BiAuCa in No. 194, at 8 GPa by PBEsol (remark: doubtful: it relaxed to a cell whose proportions differ from the given one's by over 8%) → calculated band gap 0.00 eV
La6UO12 in R-3, +1% biaxial strain in the (0001) plane by HSE06 → calculated band gap 3.73 eV
CaSi2O5 in Cmcm by HSE06 → calculated band gap 6.28 eV
Al$_{5}$CoPt$_{4}$ in No. 123, sheared by +3% between the [001] and [100] axes by v2-sregTM → calculated band gap 0.00 eV
GaAlAs2 in P3m1 by HSE06 → calculated band gap 1.62 eV
ordered In$_{0.5}$Ga$_{0.5}$F$_{3}$ in No. 148 by PBEsol → calculated band gap 4.43 eV
CoSrF$_{6}$ in No. 166 by HSE06 (remark: doubtful: the cell isn't fully relaxed) → calculated band gap 0.00 eV
Y3Ta2N5O2 in I4/mmm, on the lattice of La3Ta2N5O2 by r2SCAN → calculated band gap 0.65 eV
Al$_{3}$In$_{2}$P$_{3}$S$_{3}$ in No. 25 by N12-SX → calculated band gap 2.48 eV
ordered Si$_{0.5}$Ge$_{0.5}$ in No. 187, -0.75% equibiaxial strain in (10-10) by evGW0@r2SCAN → calculated band gap 0.92 eV [experimental value: Si0.5Ge0.5 (alloy, amorphous): optical gap 1.45 eV (film, hydrogenated a-Si,Ge:H, about 50 at.% Ge, glow discharge, Tauc plot)]
Pt$_{2}$Zr$_{3}$Si$_{4}$ in No. 12, +1.5% (010) biaxial strain, out-of-plane dimension fixed by r2SCAN → calculated band gap 0.00 eV
KrF$_{3}$ in No. 14 by GW (G₀W₀@PBEsol) → calculated band gap 6.29 eV
C$_{4}$H$_{10}$N$_{2}$O$_{4}$ in No. 56, -2% equibiaxial strain in (010) by r2SCAN+D3(BJ)-ATM → calculated band gap 5.66 eV
Pd$_{4}$VTi in No. 12 by PBEsol → calculated band gap 0.00 eV
Pt2NiZn in Pmmm, spins alternating (010) planes by r2SCAN → calculated band gap 0.00 eV
cubic perovskite HfPbO$_{3}$ by PBEsol → calculated band gap 2.35 eV [experimental value: HfPbO3 (perovskite, Pbam): band gap 3.4 eV (optical measurement)]
Sn$_{4}$InNi$_{2}$Au in No. 164, +1% equibiaxial strain in (11-20) by HSE06 → calculated band gap 0.00 eV
C6H6I2N2O in P-1 by N12 → calculated band gap 2.05 eV
COS in R3m, at 3 GPa by HISS → calculated band gap 6.15 eV
CdI2-type ZrTe$_{2}$ by rSCAN → calculated band gap 0.00 eV
Ba2BiBr in R-3m by HSE06 → calculated band gap 1.46 eV
H$_{8}$TiP$_{2}$F$_{6}$ in No. 164 by DD-PBE0 → calculated band gap 9.60 eV
V$_{3}$Ti$_{2}$N$_{5}$ in No. 187 by HSE06 → calculated band gap 0.00 eV
Au$_{2}$Li$_{7}$ in No. 162 by HSE12s → calculated band gap 0.00 eV